Computed values

Experiment gives Na4SiSe4 (Pnma) a volume of 25.83 Å³/atom (294 K, diffraction). At the r²SCANh level, Na4SiSe4 (space group P-43n) shows a volume of 24.6 Å^3/atom. At the r²SCAN+U level, MnPO4 (manganese(III) phosphate) (space group C2/c) shows a magnetization M of 0.67 μB/atom. According to r²SCANh, LiCaTaS4 (space group I-4) has a calculated smallest direct gap of 2.51 eV, a mass density of 3.58 g/cm³ and an energy relative to competing phases of 91 meV per atom. At the r²SCANh level, NiTa3S6 (space group P63/mcm) shows a magnetization M of 0.13 μB/atom. At the HSE06 level, LiBiO2 (space group C2/c) shows a calculated smallest direct gap of 3.73 eV, a mass density of 5.41 g/cm³ and an energy relative to competing phases of 40 meV per atom. At the r2SCAN level, Sr2Be3O5 (space group P321) shows a G-modulus of 67 GPa and a Young's modulus of 169 GPa. According to r²SCAN+rVV10, BaS·2H2O (space group P4mm) has a mass density of 3.44 g/cm³, an energy relative to competing phases of -20 meV per atom and a cohesive energy of 3.98 eV atom⁻¹. At the r²SCAN+rVV10 level, CsLiWS4 (space group I-4) shows a mass density of 3.45 g/cm³, an energy relative to competing phases of 101 meV per atom and a cohesive energy of 4.33 eV atom⁻¹.